rSCAN run on S in Pm-3m, at 1.5 GPa finished: mean atomic volume = 16.6 Å³ per atom [measured: S (Fddd) at ambient pressure: volume 25.76 Å³/atom (298 K, diffraction)]
DFT (PBEsol) run on Pd6CoNi2Sn3 in #12 finished: electronic density of states near the Fermi level (within about 0.4 eV) = 0.696 states/eV per atom, near-EF spin polarization = -40.34 %, highest spin magnetic moment among all atomic sites = 1.284 μ_B
CHGNet 0.3.0 (machine-learned potential) run on beryllium diphosphide in #14, under biaxial strain of -0.5% in the (010) plane finished: mean atomic volume = 15.9 Å³ per atom
DFT (r2SCAN) run on MnAu4Mg3 in #139 finished: magnetic moment = 0.54 Bohr magnetons per atom
DFT (PBEsol) run on HfZr2CrN4 in #5, same cell size and shape as HfZr2TiN4 finished: mean distance to the closest neighbouring atom = 2.189 Å, ⟨dNN⟩ (Cr site, 6-fold coordination) = 2.197 Å
hybrid DFT (HSE06) run on MnFePtNi5 in #38, ε_[100] = +3%, uniaxial finished: calculated energy gap = 0.00 eV
PBEsol+U run on UTl3 in Pm-3m finished: mean atomic volume = 25.2 Å³ per atom [measured: volume 25.54 Å³/atom (diffraction)]
mTASK run on NaLi2Rh3S6 in #148 finished: hole conductivity effective mass (directional harmonic mean) = 1.216 m₀